Simulation summary

DFT (PBEsol) predicts that a Pt2Pd4GeSi2(110) slab (space group Amm2, No. 38) (slab thickness = 5.2 Å) has a density of states within about 0.2 eV of the Fermi level of 0.446 states/eV per atom.

rev-vdW-DF2 predicts that a nanosheet of CrGaS2Br2 (space group Pmm2, No. 25) (2-layer slab) has a net magnetic moment of 0.50 μB/atom.

rev-vdW-DF2 gives an intermetallic Nb2Mo3(100) slab (space group C2/m, No. 12) (slab thickness = 19.4 Å) a surface energy of 3.19 J/m2.

SevenNet-l3i5 (machine-learned potential) predicts that Ga2Ge2O7 (space group C2/c, No. 15) (remark: without LO-TO splitting) has a highest zone-center phonon frequency of 867 cm-1.

Experiment gives Zr0.5Ti0.5O2 (alloy, Pbcn) a band gap of 3.65 eV (diffuse reflectance at room temperature). B3LYP predicts that ordered Zr0.5Ti0.5O2 (space group I-4m2, No. 119) has a theoretical widest gap near the Fermi level of 3.917 eV and a theoretical gap between filled and empty levels of 3.917 eV.

In experiments on CuInO2 (R-3m), a = 3.292, c = 17.388 Å (delafossite). DFT (PBE) gives delafossite CuInO2 a lattice constant a of 3.347 Å, a lattice constant c of 17.48 Å, a density of 6.180 g/cm³, a mean distance to the nearest neighbour of 1.938 Å and a shortest distance between two atoms of 1.849 Å.

SCAN gives the (111) surface of vacancy-ordered double perovskite Rb2TiCl6 (space group Fm-3m) (5.9 Å film) an ionization energy of 7.14 eV.

r2SCAN+D3(BJ) predicts that a nanosheet of ordered SnS0.75Se1.25 (space group Pm, No. 6) (2-layer slab) (remark: doubtful) has an ionization energy of 6.27 eV.

PBE+D3(BJ) predicts that a nanosheet of vanadium tin sulfide (VSn2S6) (space group C2/m, No. 12) (thickness 1 layer) has a work function of 6.00 eV.

DFT (PBEsol) gives the Br_Se defect in nickel thallium selenide (Ni2TlSe2) (space group I4/mmm, No. 139) (1 of 10 replaced) a mean distance from the doped site to its 4 nearest neighbours of 3.238 Å and a change in volume per atom of 3.538 %.

MACE-MPA-0 (machine-learned potential) predicts that strontium hafnium titanium oxide (Sr2HfTiO6) (space group I4/m, No. 87) has a lowest optical phonon at the zone centre (negative if imaginary) of -39.33 cm⁻¹.

DFT (PBE) gives the In_Sn defect in intermetallic Ti2Sn (space group P6_3/mmc, No. 194) (25% In-doped) a density of states within about 0.4 eV of the Fermi level of 0.930 states/eV per atom.

revPBE gives iridium tungsten oxide (IrWO5) (space group Pm, No. 6) a net magnetic moment of 0.00 μB/atom.

In the lab, BP (F-43m) shows a band gap of 2.0 eV (300 K). LAK gives zinc-blende BP (space group F-43m) a theoretical band gap of 1.78 eV.

In the lab, SiS2 (Ibam) shows a formation enthalpy of -250.6 kJ/mol (298 K). PET-OMat-S (machine-learned potential) predicts that HP3-SiS2 has a formation energy of -0.64 eV/atom.

r2SCAN meta-GGA predicts that the (101) surface of tetragonal BaFe2As2 (space group I4/mmm) (7.6 Å film) (remark: doubtful) has a density of states within about 0.2 eV of the Fermi level of 0.916 states/eV per atom.

DFT (PBEsol) gives a (101) slab of copper oxide (CuO) (space group P4_2/mmc, No. 131) (slab thickness = 5.0 Å) a density of states within about 0.2 eV of the Fermi level of 0.666 states/eV per atom.

DFT-LDA predicts that the N_S defect in ordered SnS0.5Se1.5 (space group P3m1, No. 156) (1 of 4 replaced) (remark: doubtful) has a net spin moment of the cell of 0.060 μB and a largest spin moment on one atom of 0.028 μB.

Measurements on NiSi2 (Fm-3m) find a work function of 5.03 eV. DFT (PBE) predicts that a CaF2-type NiSi2(111) slab (slab thickness = 15.7 Å) has a work function of 4.60 eV.

DFT (PBEsol) gives the (100) surface of Hf3Zr2TiN6 (space group C2/m) (14.2 Å film) a work function of 3.27 eV.

r2SCAN+D3(BJ) predicts that hafnium platinum sulfide (HfPtS4) (space group C2/m, No. 12) has a volume of 20.7 Å³/atom.

SevenNet-l3i5 (machine-learned potential) gives the Nb_In^{×} defect in niobium indium nitride (NbIn3N4) (space group Pm-3m, No. 221) (32 atoms per supercell, pure elements as reference) a formation energy of -2.70 eV.

DFT (PBEsol) gives a neutral Zr vacancy (site 3 of 3) in Zr4CN3 (space group P4/mmm) (under +2.4% of biaxial strain in the (001) plane, 32-atom cell) a density of states within about 0.4 eV of the Fermi level of 0.265 states/eV per atom.

DFT (PBE) predicts that BaSrZrTiO6 (space group I-4, No. 82) has a theoretical band gap of 2.31 eV.